DFT results

* defect chalcopyrite CdGa2Te4: r2SCAN+rVV10 magnetization M 0.00 μB per atom
* ThGeS (space group I4/mmm): r2SCAN+rVV10 magnetization M 0.00 μB per atom
* K3TaSe4 (space group Pnma, No. 62): r2SCAN+rVV10 theoretical band-gap energy 2.52 eV
* Zr4AlC2 (space group Cmcm, No. 63): PBEsol E_f -0.68 eV/atom
* BaMn2O3 (space group Immm, No. 71): r2SCAN magnetization M 0.00 μB per atom
* BiCuTe2 (space group Pnma), (013) surface: r2SCAN+rVV10 specific surface energy 0.40 J/m2
* ScHfSb (space group I4/mmm, No. 139): r2SCAN+rVV10 ⟨γ⟩_Wulff 1.39 J/m2, surface area fraction of the dominant form on the equilibrium crystal shape 38 %, flatness of the equilibrium crystal shape 1.34, elongation of the Wulff shape 1, sphericity Ψ of the equilibrium particle shape 0.92, formation energy of a 5 nm nanoparticle -0.504 eV/atom
* Sb3AsTe6 (space group P2_1/m, No. 11), (20-3) surface: r2SCAN+D4 specific surface energy 0.19 J/m2
* Ba2NbF8 (space group Pnma, No. 62): r2SCAN E_f -3.89 eV/atom
* NaCaTa2O6 (space group Cmmm, No. 65): r2SCAN E_f -3.01 eV/atom
* SnGeTe2 (space group Pm, No. 6), interstitial F: a hydrogen-like model (on r2SCAN+rVV10's band mass) (remark: a hydrogen-like estimate) acceptor level above the VBM 0.00 eV, min(ET − EV, EC − ET) for the deepest defect level 0.00 eV
* MgFeTi4O10 (space group Amm2, No. 38): r2SCAN+U O vacancy formation energy E_vac at the surface 4.79 eV
* Sc5Ir3 (space group P6_3/mcm, No. 193): r2SCAN magnetization M 0.00 μB per atom
* La2SbN (space group P2_1/m, No. 11), (001) surface: r2SCAN ionization potential (IP) 3.51 eV
* Ru7B3 (space group P63mc): PBEsol theoretical band-gap energy 0.00 eV [experiment: band gap 0 eV (a metal, no gap)]
* double perovskite Pb2MgTeO6 (space group Fm-3m, No. 225): r2SCAN with spin-orbit coupling energy gap from the r2SCAN meta-GGA with spin-orbit interaction 3.19 eV
* Sr6Co5O15 (space group R32, No. 155): r2SCAN (remark: the magnetic order is undecided) magnetization M 0.12 μB per atom
* Hg8Bi (space group I4/mmm), (101) surface: r2SCAN (remark: perhaps lowered by a distortion) specific surface energy 0.13 J/m2
* Ag2HgSiTe2S2 (space group C2, No. 5): DD-RSH-CAM with spin-orbit coupling theoretical band-gap energy 1.33 eV
* Nb6IrGa (space group Pm-3), (210) surface: r2SCAN E_vac − EF 4.11 eV
* Co2GaAl (space group P4/mmm, No. 123), (110) surface: r2SCAN DFT-r2SCAN adsorption energy of atomic oxygen -0.66 eV, DFT-r2SCAN adsorption energy of atomic nitrogen -0.30 eV, r2SCAN adsorption energy of N relative to that of O 0.362 eV
* Pb27Sn8MoTe36 (space group Pmm2, No. 25): r2SCAN+rVV10 E_f -0.40 eV/atom
* Hf2Ti3Ge4 (space group Pnma): r2SCAN magnetization M 0.00 μB per atom
* RbCd(NO3)Cl2 (space group P6_3/mmc, No. 194): r2SCAN+rVV10 m*_DOS,e 2.00 m0, hole density-of-states effective mass 14.63 m0, smallest splitting between the lowest and next conduction bands near the conduction band minimum 0.00 eV, electron effective mass in the lightest direction 1.55 m0, largest principal value of the conduction-band effective mass tensor 4.42 m0, energy of the lowest opposite-spin conduction state above the conduction band minimum 0.00 eV
* Hf5O2 (space group C2/c), (100) surface: r2SCAN specific surface energy 2.08 J/m2
* La3CuSiS7 (space group P6_3, No. 173), (10-11) surface: r2SCAN+rVV10 specific surface energy 0.94 J/m2
* HgZn3S4 (space group P-43m, No. 215): DD-r2SCANH with spin-orbit coupling energy by which the lowest direct gap exceeds the band gap with the DD-r2SCANH functional 0.00 eV
* NbReSi (space group Pnma, No. 62), (101) surface: r2SCAN E_vac − EF 4.43 eV
* SrPdTl2 (space group Cmcm, No. 63), (010) surface: r2SCAN specific surface energy 0.54 J/m2
* Ca7Sn16TcO32 (space group Cm, No. 8): r2SCAN magnetization M 0.02 μB per atom
* trigonal PtBi2 (space group P31m, No. 157), interstitial H: r2SCAN+rVV10 binding energy of a single interstitial H atom -0.61 eV, ΔV on adding one H atom 3.4 Å³, change in total magnetization of the cell upon insertion of one H atom 0.00 μ_B
* InSiTe3 (space group P-31m, No. 162), neutral In vacancy defect, In-rich limit: r2SCAN+rVV10 formation energy E_f 3.08 eV